{"compound": "NbVReMoB₄", "space_group": "Amm2", "system": "+0.5% (100) biaxial strain", "method": "r2SCAN", "mean atomic volume [Å3/atom]": 10.2}
{"compound": "AlVSe₄", "space_group": "P2/m", "method": "r2SCAN+D3(BJ)", "net magnetic moment μ [Bohr magnetons per atom]": 0.08}
{"compound": "CoPtIr₂Ge₂Si₆", "space_group": "Pm", "system": "biaxially strained by -3% in the (001) plane, cell otherwise fixed", "method": "MS-PBEl", "calculated bandgap [eV]": 0.00}
{"compound": "CuPt₂CoAl₄", "space_group": "Cmmm", "method": "PBEsol", "average DOS within approximately ±0.2 eV of the Fermi level [states/eV per atom]": 0.414}
{"compound": "FeSnPb", "space_group": "Ima2", "system": "antiferromagnetic order between adjacent (110) planes", "method": "BLYP", "remark": "doubtful: it includes the strain energy of another functional's geometry", "energy relative to the ferromagnetically initialized state [meV per Fe atom]": 130.0}
{"compound": "epsilon-Ag₃Sn", "method": "optB88-vdW", "average DOS within approximately ±0.2 eV of the Fermi level [states/eV per atom]": 0.277}
{"compound": "NbIr3Ga2", "space_group": "P4/mmm", "system": "at 5 GPa", "method": "vdW-DF-C09", "mean atomic volume [Å3/atom]": 14.3}
{"compound": "Au₅Ga₃", "space_group": "P4/mmm", "method": "HSE06", "calculated bandgap [eV]": 0.00}
{"compound": "In2Al3NP4", "space_group": "R3m", "system": "on the lattice of Ga2Al3NP4", "method": "HSE06", "mean nearest-neighbour (NN) spacing [angstrom]": 2.196, "average In-site bond length (4 nearest neighbors) [angstrom]": 2.398}
{"compound": "Sc₄AgNi₂Hg", "space_group": "R3̄m", "method": "PET-OMat-S (machine-learned potential)", "remark": "without LO-TO splitting", "highest phonon wavenumber at q = 0 (without LO–TO splitting) [cm-1]": 223}
{"compound": "SnZr₂S₃Se₃", "space_group": "R3", "method": "r2SCAN+rVV10", "calculated bandgap [eV]": 0.51}
{"compound": "TaVPd", "space_group": "P4mm", "method": "r2SCAN", "mean atomic volume [Å3/atom]": 15.5}
{"compound": "Mg₅RhAg", "space_group": "P4/mmm", "method": "HSE06", "second-order elastic constant C33 [GPa]": 73.06, "second-order elastic constant C44 [GPa]": 22.10, "VRH Poisson's ratio": 0.331, "polycrystalline longitudinal sound velocity [km s⁻¹]": 4.659, "transverse wave speed c_T in a polycrystalline solid [km s⁻¹]": 2.343, "Debye temperature Θ_D from the average sound velocity [K]": 288.9}
{"compound": "Mo₄Rh₈Co₃Ni", "space_group": "Cm", "method": "MACE-MPA-0 (machine-learned potential)", "ΔE_f [eV per atom]": -0.15}
{"compound": "YBi (yttrium bismuthide)", "space_group": "Pm3̄m", "system": "in the ScBi lattice", "measured": "unstrained YBi (Fm-3m): band gap 0 eV (metallic, no gap)", "method": "PBEsol", "calculated bandgap [eV]": 0.00}
{"compound": "AlB2-type chromium diboride", "space_group": "P6/mmm", "system": "uniaxially strained by +0.5% along [0001]", "measured": "unstrained CrB2 (hexagonal C32 (AlB2-type), P6/mmm): ordered moment 0.5 μB (single crystal, for Cr, neutron scattering)", "method": "LDA", "average DOS within approximately ±0.4 eV of the Fermi level [states/eV per atom]": 0.667, "largest on-site spin moment [μ_B]": 1.408}